formula	space group	system	experiment	functional	remark	result
CaCdZn$_2$S$_4$	Amm2, orthorhombic	-	-	vdW-DF2	-	electron band mass 0.15 m_e
MgGeS2	R-3m	-	-	PBEsol	doubtful	average high-frequency dielectric constant 10.64; isotropic average of the lattice thermal conductivity tensor at 300 K 2.422 W m-1 K-1; κ$_L$ perpendicular to c at 300 K 2.417 W m-1 K-1; κ$_{ph}$ ∥ c at 300 K 2.430 W m-1 K-1; κ$_l$,avg (300 K, no isotope scattering) 2.436 W m-1 K-1; direction-averaged n(0) 3.262
Fe3GaSi2	P6/mmm	+1.6% biaxial strain in the (0001) plane, other dimensions held	-	PBEsol+DMFT	-	largest lasting magnetic moment of any d shell in the paramagnetic regime 1.121 μB; largest instantaneous d-shell moment m$_{inst}$ 1.958 μB; quasiparticle mass enhancement 1/Z 2.873
MgTaPt$_2$	P4/mmm, tetragonal	-	-	HSE03+SOC	-	atomic volume 15.8 Å3/atom
Ru$_3$ZnSi$_2$	P4/mmm, tetragonal	-	-	HSE06	-	average DOS within approximately ±0.2 eV of the Fermi level 0.342 states/eV per atom
beryllium peroxide	Pa$\bar{3}$, cubic	-1% biaxial strain in the (001) plane	-	r2SCAN	without LO-TO splitting	highest-frequency Γ mode without LO–TO splitting 974 cm-1
Cu$_2$SnGeAs$_4$	I$\bar{4}$, tetragonal	-	-	rVV10	-	average DOS within approximately ±0.4 eV of the Fermi level 0.435 states/eV per atom
Pd$_2$InF$_8$	C2/m, monoclinic	-	-	r2SCAN+rVV10	-	atomic volume 13.2 Å3/atom
rock-salt gallium telluride	Fm$\bar{3}$m, cubic	-	GaTe (monoclinic layered, C2/m): highest zone-centre phonon = 280 cm⁻¹ (300 K, Raman spectroscopy)	LDA	without LO-TO splitting	highest-frequency Γ mode without LO–TO splitting 95 cm-1
zircon-type LuVO4	I41/amd	+2% uniaxial strain along [110]	LuVO4 (I41/amd): optical gap = 3.76 eV (at an unstated temperature, by optical absorption, on a single crystal)	DD-RSH-CAM+SOC	-	theoretical energy gap 6.09 eV
MnHgCl2	C2/m	-	-	SOGGA	-	enthalpy of formation -0.69 eV/atom
KNa2POS3	Cm	at 0.5 GPa	-	HSE06	-	theoretical lowest direct band-gap energy E$_{dir}$ 4.391 eV
CaAs$_2$O$_6$	C2/m, monoclinic	-	-	optPBE-vdW	without LO-TO splitting	highest-frequency Γ mode without LO–TO splitting 910 cm-1
CsKNa2S2	P4mm	-	-	PET-OMat-S (machine-learned potential)	-	lowest ω$_{opt}$(Γ) (< 0 if imaginary) 66.89 cm-1
calcium metatantalate	P$\bar{3}$1m, trigonal	-	-	PBEsol	-	electron band mass 1.32 m_e
cubic copper nitride	-	+1.5% uniaxial strain along [111]	-	PBEsol	-	strain energy 0.396 meV/atom; uniaxial stress (tension positive) 0.806 GPa
Al2Ga2Sb3As	P3m1	-	-	HSE06	doubtful: it includes the strain energy of another functional's geometry	enthalpy of formation -0.32 eV/atom
Cd$_4$ZnHgSe$_6$	Cm, monoclinic	-	-	Stillinger-Weber (force field)	-	incompressibility 56 GPa
B2PAs	Pmc21	+2.4% biaxial strain in the (001) plane	-	PBEsol	-	atomic volume 13.1 Å3/atom
Cu$_2$Sc$_2$STe$_3$	C2, monoclinic	+1.5% biaxial strain in the (100) plane	-	LDA	-	atomic volume 22.0 Å3/atom
Ta2NbWRu2	No. 65	+3% [001] uniaxial strain	-	LDA	-	average DOS within approximately ±0.2 eV of the Fermi level 0.685 states/eV per atom
MgHg$_2$ZnSe$_4$	P$\bar{4}$2m, tetragonal	-	-	HSEsol	-	electron band mass 0.09 m_e
ScGa$_2$AlN$_4$	Cmmm, orthorhombic	+1% biaxial strain in the (010) plane	-	mBEEF	-	atomic volume 9.7 Å3/atom
NbCu	P4/mmm, tetragonal	-	-	LDA	-	average DOS within approximately ±0.2 eV of the Fermi level 0.890 states/eV per atom; mean Fermi speed 5.009 10⁵ m/s